With HISS, we obtain for NaBZrO4 [I-4] (remark: without LO-TO splitting) a highest-frequency Γ mode without LO–TO splitting of 970 cm^-1.
With PBEsol, we obtain for PdAu3 [I4/mmm] (remark: without LO-TO splitting) a highest-frequency Γ mode without LO–TO splitting of 176 cm^-1.
With PBEsol, we obtain for Mo2Cr3Fe [R-3m] (under uniaxial strain of -1.5% in the [11-20] direction) (remark: without LO-TO splitting) a highest-frequency Γ mode without LO–TO splitting of 399 cm^-1.
With PET-OMat-S (machine-learned potential), we obtain for SrNiGe3 [I4mm] (remark: without LO-TO splitting) a highest-frequency Γ mode without LO–TO splitting of 224 cm^-1.
With rVV10, we obtain for YPSe4 [P-1] (remark: without LO-TO splitting) a highest-frequency Γ mode without LO–TO splitting of 430 cm^-1.
Calculations on B1 CdO (ε_biax = +2.4% in the (001) plane, all other strains zero) with PET-OMat-S (machine-learned potential) (remark: without LO-TO splitting) yield a highest-frequency Γ mode without LO–TO splitting of 234 cm^-1. Experimentally, unstrained CdO (rocksalt, Fm-3m) has a highest zone-centre phonon of 262 cm⁻¹ (infrared measurements).
Calculations on TiNbVW [F-43m] (ε_biax = +1.5% in the (001) plane, all other strains zero) with PBEsol (remark: without LO-TO splitting) yield a highest-frequency Γ mode without LO–TO splitting of 229 cm^-1.
With PET-OMat-S (machine-learned potential), we obtain for Fe2Co2Al [R-3m] (remark: without LO-TO splitting) a highest-frequency Γ mode without LO–TO splitting of 343 cm^-1.